Compound  Symmetry  System  Functional  Remark  Result  measured
KSmSe2  R-3m  at 1 GPa  GGA-PBEsol  -  average DOS within approximately ±0.2 eV of the Fermi level 2.277 states/eV per atom; avg. Fermi velocity v$_F$ 0.528 10⁵ m/s; spin polarization P close to the Fermi level 99.99 %; maximum spin magnetic moment on a single atom 5.299 μB  -
BaLuO$_2$Cl  #99  -  r²SCAN  -  calculated density 5.654 g/cc; ⟨d$_{NN}$⟩ 2.352 angstrom; lattice parameter a 4.183 angstrom; lattice parameter c 6.373 angstrom; mean distance d$_{avg}$ of the 4 nearest atoms from the Lu site 2.187 angstrom  -
Si$_2$Ge$_3$C  #44  at 5 GPa  GGA-PBEsol  -  atomic volume 17 Å^3/atom  -
Ca$_3$Sc$_2$Os  #123  -  GGA-PBEsol  -  average DOS within approximately ±0.2 eV of the Fermi level 0.842 states/eV per atom; Voigt–Reuss–Hill shear modulus 22.48 GPa; VRH Young's modulus 57.44 GPa; c$_{11}$ 114.0 GPa; c$_{12}$ 7.06 GPa; c$_{13}$ 23.17 GPa  -
AgCu2SbTe4  I-42m  at 4 GPa  GGA-PBEsol  -  calculated VBM–CBM gap 0.0 eV  -
BeZn$_5$Se$_6$  #156  -  HSE  -  calculated VBM–CBM gap 2.7 eV  -
Sn3SiO8  C2  -  vdW-DF2  -  mixing energy relative to SnO$_2$ and SiO$_2$ in the I$\bar{4}$ structure 13.24 meV per atom  -
monoclinic ordered Bi₂S₀.₅Se₀.₅Te₂  Pm  -  PET-OMAD-S+D3(BJ) (machine-learned potential)  -  Voigt–Reuss–Hill shear modulus 24.33 GPa; VRH Young's modulus 62.23 GPa; ν$_H$ 0.279  -
TiPtS3Se  P3m1  -  r²SCAN  -  average DOS within approximately ±0.2 eV of the Fermi level 0.603 states/eV per atom; spin polarization P close to the Fermi level 44.80 %; maximum spin magnetic moment on a single atom 0.264 μB  -
Ag2HfCl2Br4  C2/m  -  r²SCAN  -  calculated density 5.005 g/cc; ⟨d$_{NN}$⟩ 2.557 angstrom; lattice parameter a 11.71 angstrom; cell length b 7.477 angstrom; lattice parameter c 6.699 angstrom; ∠(a, c) of the conventional cell 117.4 deg  -
zirconium dioxide  #137  +2% uniaxial strain along [100]  TM  -  calculated VBM–CBM gap 4.0 eV  unstrained ZrO2 (tetragonal, P42/nmc): band gap = 5.8 eV
copper indium sulfide  #160  -  PET-OMAD-S (machine-learned potential)  -  incompressibility 67 GPa  CuInS2 (chalcopyrite, I-42d): bulk modulus = 71.1 GPa
ordered In$_{0.5}$Al$_{0.5}$N  #156  +1% biaxial strain in the (11-20) plane, other dimensions held  GGA-PBEsol  -  strain-induced change in total energy 3.038 meV per atom; mean in-plane stress (negative in compression) 3.783 GPa  -
bismuthinite (Bi2S3)  Pnma  -2.4% uniaxial strain along [001]  rVV10  without LO-TO splitting  highest phonon wavenumber at q = 0 (without LO–TO splitting) 279 1/cm  -
Ta$_4$Nb$_2$C$_3$  #156  -  r2SCAN+SOC  -  average DOS within approximately ±0.2 eV of the Fermi level 0.211 states/eV per atom  -
CaMg$_7$  #187  -  LDA  -  average DOS within approximately ±0.4 eV of the Fermi level 0.503 states/eV per atom  -
chalcopyrite-type CuPN$_2$  -  -1.2% uniaxial strain along [001]  r²SCAN  -  lattice parameter a 4.482 angstrom; lattice parameter c 7.599 angstrom; calculated density 5.332 g/cc; ⟨d$_{NN}$⟩ 1.759 angstrom; distance from copper to the closest atom in its first coordination shell 2.099 angstrom; largest Cu–ligand distance in the first coordination shell 2.099 angstrom  unstrained CuPN2 (I-42d): a = 4.503, c = 7.616 Å (powder X-ray diffraction)
Sc3Au2Zn  P4/mmm  -  GGA-PBEsol  -  atomic volume 19 Å^3/atom  -
tetragonal potassium niobate  -  +2% uniaxial strain along [001], other dimensions held  HSE  -  calculated smallest direct gap 3.929 eV  -
Ni$_2$CuGa  #139  -  r²SCAN  -  heat of formation -0.3 eV/atom  -
ordered Ge$_{0.2}$Si$_{0.8}$C  #119  on the lattice of SnSi4C5  mBJ  -  calculated smallest direct gap 2.591 eV  -
Li3Sr3P2Sb  P-62m  -  LDA  -  atomic volume 22 Å^3/atom  -
Rb2Na2SeTe  P4mm  on the lattice of K2Na2SeTe  r²SCAN  -  wavenumber of the lowest-lying optical phonon at the Brillouin zone centre (negative if imaginary) 58.34 1/cm; mean clamped-ion dielectric constant 3.759; n$_∞$ (orientational average) 1.939; refractive index difference n$_e$ − n$_o$ -0.008  -
In$_4$AlSb$_3$P$_2$  #8  +1% biaxial strain in the (001) plane  r2SCAN+D4  -  strain-induced change in total energy 1.540 meV per atom; mean in-plane stress (negative in compression) 0.826 GPa  -